Simulation summary

According to rVV10, Nb4S3Se5 [P3m1] has a mean atomic volume of 22.0 Å³ per atom.

According to PET-MAD-S 1.6 (machine-learned potential), rhombohedral ZnFr₄Sb₂ [R3̄m] has a mean atomic volume of 54.8 Å³ per atom.

According to DFT-LDA, VPt [P4/mmm] has a mean atomic volume of 13.5 Å³ per atom. In experiments on it, the volume is 14.08 Å³/atom (diffraction).

At the vdW-DF3-opt2 level, orthorhombic In₆CdZn₂W₃ [Fmmm] shows a mean atomic volume of 18.4 Å³ per atom.